Computed values

| crystal | space group | system | theory | result | experimental value |
|---|---|---|---|---|---|
| LiLuO₂ | I4₁/amd | biaxial ε_∥ = +1.5%, (110) plane | HSE06 | theoretical minimum direct band gap 5.587 eV | - |
| LaY₃Ge₂Mo₂O₁₆ | C2 | biaxially strained by +3% in the (010) plane, cell otherwise fixed | HSE06 | theoretical minimum direct band gap 3.664 eV | - |
| Cd2Hg2ZnSe5 | I-4m2 | - | HSE06 | theoretical minimum direct band gap 0.791 eV | - |
| La2BiSbO6 | R3 | on the lattice of Y2BiSbO6 | HSE06 | theoretical minimum direct band gap 4.168 eV | - |
| NaLi₃Au₄Br₈ | R3̄m | biaxial ε_∥ = +2.4%, (0001) plane | r²SCANh | theoretical minimum direct band gap 3.957 eV | - |
| InGa₇Te₂Se₆ | P3m1 | under an applied pressure of 2 GPa | HSE06+D3(BJ) | theoretical minimum direct band gap 0.796 eV | - |
| SnGeSe₂ | Pmn2₁ | - | r²SCAN+rVV10 | theoretical minimum direct band gap 1.123 eV | - |
| BaPbZr₂O₆ | Pmm2 | - | TPSS | theoretical minimum direct band gap 3.660 eV | - |
| Pb₄Mg₂Se₅Te | P3̄m1 | - | PBEsol | theoretical minimum direct band gap 0.287 eV | - |
| NaSbV₄O₁₂ | P1̄ | biaxial ε_∥ = +3%, (001) plane | HSE06 | theoretical minimum direct band gap 2.592 eV | - |
| Sr2SnO4 | P21/c | - | M08-SO | theoretical minimum direct band gap 6.697 eV | Sr2SnO4 (Cmce): optical gap 4.6 eV (roughly, at an unstated temperature, by optical absorption) |
| BaSrO₂ | P6̄m2 | uniaxial strain ε = +1% along [112̄0] | HSE06@PBE | theoretical minimum direct band gap 4.468 eV | - |
| Hf₂ZrTiO₈ | C2/m | biaxial ε_∥ = +1%, (001) plane | optB88-vdW | theoretical minimum direct band gap 2.481 eV | - |
| Ba₂AgSbO₆ | I4/m | uniaxial strain ε = -2.4% along [001] | HLE17 | theoretical minimum direct band gap 0.897 eV | - |
| MgCd6S7 | R3m | +0.75% biaxial strain in the (0001) plane | HSE06 | theoretical minimum direct band gap 2.347 eV; E_strained − E_unstrained 0.571 meV atom⁻¹; mean in-plane stress σ_∥ (positive = tensile) 0.725 GPa | - |
| BaTi2O5 | C2/m | at 8 GPa | HSE06 | theoretical minimum direct band gap 3.857 eV | - |